{"formula": "hexagonal Al2PdPtZr2", "sg": "#187", "case": "substitutional Ag on the Pd site (AgPd), 1 in 6", "xc": "PBEsol", "density of states within about 0.4 eV of the Fermi level [states/eV per atom]": 0.605}
{"formula": "Cd2Zn2S3Se", "sg": "R3m", "case": "(11-20) surface, 8.0 Å film", "xc": "HISS", "remark": "doubtful: it includes the strain energy of another functional's geometry", "surface energy [J/m2]": 0.41}
{"formula": "trigonal Br6LaPu", "sg": "#147", "xc": "r2SCAN", "remark": "doubtful: it includes the strain energy of another functional's geometry", "energy of mixing from PuBr3 and LaBr3 in the P63/m structure [meV/atom]": 3.857}
{"formula": "rhombohedral AtCuO2Sr2", "sg": "#166", "case": "neutral Cu antisite on the At site (CuAt), 42-atom cell", "xc": "r2SCAN", "calculated widest gap near the Fermi level [eV]": 2.375, "calculated gap between filled and empty levels [eV]": 2.375}
{"formula": "cubic Al16Ru7Ti6", "sg": "#225", "case": "neutral vacant Ti site (VTi), 29-atom cell", "xc": "PBEsol", "density of states within about 0.4 eV of the Fermi level [states/eV per atom]": 0.639}
{"formula": "C15 Cr2Ta", "case": "substitutional Nb on the Cr site (NbCr), 1 in 16", "xc": "HSEsol", "density of states within about 0.4 eV of the Fermi level [states/eV per atom]": 0.538}
{"formula": "hexagonal AsNiPZr2", "sg": "#194", "case": "neutral Ni antisite on the As site (NiAs), 30-atom cell", "xc": "PBEsol", "density of states within about 0.4 eV of the Fermi level [states/eV per atom]": 0.423}
{"formula": "trigonal AgPdS4V2", "sg": "#164", "xc": "PET-OMat-S (machine-learned potential)", "elastic constant C44 [GPa]": 19.50, "Poisson's ratio (Hill average)": 0.324, "longitudinal speed of sound in a polycrystal [km/s]": 5.127, "transverse speed of sound in a polycrystal [km/s]": 2.619, "elastic Debye temperature [K]": 341.5}
{"formula": "tetragonal Hf5Te4", "sg": "#87", "case": "(101)-oriented surface, 7.0 Å film", "xc": "HSE06", "remark": "doubtful: it includes the strain energy of another functional's geometry", "surface energy [J/m2]": 1.09}
{"formula": "rhombohedral Sb3Se4", "sg": "#166", "case": "neutral vacant Sb site (VSb) (site 1 of 2), 49-atom cell", "xc": "rev-vdW-DF2", "density of states within about 0.4 eV of the Fermi level [states/eV per atom]": 0.305}
{"formula": "monoclinic ordered GaTe0.25Se0.25S0.5", "sg": "#6", "case": "two-dimensional (2D) nanosheet, 2 layers", "xc": "HSE06+D3", "cleavage energy [J/m2]": 0.19}
{"formula": "Ca2Rh3Zn", "sg": "R-3m", "xc": "WC", "density of states within about 0.4 eV of the Fermi level [states/eV per atom]": 0.897}
{"formula": "tetragonal CoNiPt2", "sg": "#139", "case": "(100)-oriented surface, 9.4 Å film", "xc": "MVS", "magnetic moment [μB/atom]": 0.99}
{"formula": "orthorhombic CdO4U", "sg": "#65", "case": "neutral O self-interstitial (O_i), 24-atom cell, from the pure elements", "xc": "HSE06", "remark": "doubtful: it includes the strain energy of another functional's geometry", "formation energy [eV]": 1.48}
{"formula": "orthorhombic HfN3VZr", "sg": "#44", "xc": "r2SCAN", "volume [Å³/atom]": 11.2}
{"formula": "Rh3NiGa2", "sg": "P4/mmm", "xc": "PBEsol", "elastic constant C13 [GPa]": 190.3, "elastic constant C33 [GPa]": 293.5, "elastic constant C44 [GPa]": 107.9, "largest spin moment on one atom [μB]": 0.818, "Poisson's ratio (Hill average)": 0.344, "longitudinal speed of sound in a polycrystal [km/s]": 5.512}
{"formula": "Zr2Rh2SbAs", "sg": "P-4m2", "xc": "PET-MAD-S 1.6 (machine-learned potential)", "elastic Debye temperature [K]": 331.7}
{"formula": "zeta′-Au5Sn", "case": "substitutional Ta on the Au site (TaAu) (next to 10 Au and 2 Sn), 1 in 20", "xc": "HSE12s", "density of states within about 0.4 eV of the Fermi level [states/eV per atom]": 0.284}
{"formula": "ruthenium metal", "case": "Gd substitutional (GdRu), 1 in 36", "xc": "r2SCAN", "substitution energy [eV]": 1.91}
{"formula": "tetragonal zirconium monosulfide", "sg": "#129", "case": "substitutional Cr on the Zr site (CrZr), 1 in 16", "xc": "HSE06", "density of states within about 0.4 eV of the Fermi level [states/eV per atom]": 0.437, "spin polarisation near the Fermi level [%]": -1.19, "net spin moment of the cell [μB]": 3.549, "largest spin moment on one atom [μB]": 3.935}
{"formula": "triclinic C2Hf2N5Ti5", "sg": "#2", "case": "substitutional O on the N site (ON) (next to 6 Ti), 1 in 10", "xc": "r2SCAN", "lattice constant a [Å]": 3.098, "lattice constant b [Å]": 6.896, "lattice constant c [Å]": 7.536, "mean distance from the doped site to its 6 nearest neighbours [Å]": 2.228, "change in volume per atom [%]": 0.143}
{"formula": "tetragonal Al2AuLaPt", "sg": "#129", "case": "(100)-oriented surface, 4.4 Å film", "xc": "r2SCAN", "surface energy [J/m2]": 1.19}
{"formula": "monoclinic Ca3Ni2Sn4", "sg": "#12", "case": "substitutional Ga on the Sn site (GaSn) (9-fold site), 1 in 16", "xc": "PBEsol", "density of states within about 0.4 eV of the Fermi level [states/eV per atom]": 0.524}
{"formula": "niobium gallium carbide MAX phase", "xc": "HSE06", "density of states within about 0.2 eV of the Fermi level [states/eV per atom]": 0.355}
{"formula": "Pb4Zn3SnSe4Te4", "sg": "C2/m", "xc": "HSE06", "calculated band gap [eV]": 0.00}
{"formula": "rhombohedral Nb3Pt2V3", "sg": "#155", "case": "(10-10)-oriented surface, 10.1 Å film", "xc": "N12", "density of states within about 0.2 eV of the Fermi level [states/eV per atom]": 1.393}
{"formula": "FeN2", "sg": "Pnnm", "case": "(010) surface, 4.6 Å film", "xc": "r²SCAN+rVV10", "density of states within about 0.2 eV of the Fermi level [states/eV per atom]": 0.335, "spin polarisation near the Fermi level [%]": 46.64, "largest spin moment on one atom [μB]": 1.766}
{"formula": "monoclinic Ca2RuSi2", "sg": "#12", "xc": "PET-MAD-S 1.6 (machine-learned potential)", "remark": "without LO-TO splitting", "highest zone-center phonon [cm-1]": 365}
{"formula": "rhombohedral NiS6Ti3", "sg": "#148", "lab value": "volume 16.95 Å³/atom (diffraction)", "xc": "PBEsol", "volume [Å³/atom]": 16.0}
{"formula": "TaPd", "sg": "P4/mmm", "case": "(110) surface, 3.9 Å film", "xc": "r²SCAN+SOC", "surface energy [J/m2]": 2.42}
{"formula": "tetragonal AlTi5Zn4", "sg": "#123", "xc": "PBEsol", "remark": "doubtful", "magnetic moment [μB/atom]": 0.07}
{"formula": "tetragonal Al4Fe3Zn", "sg": "#123", "case": "neutral Zn antisite on the Fe site (ZnFe) (site 2 of 3), 32-atom cell", "xc": "PBEsol+DMFT", "largest lasting moment of a d shell in the paramagnet [μB]": 0.987, "largest instantaneous moment of a d shell [μB]": 1.863}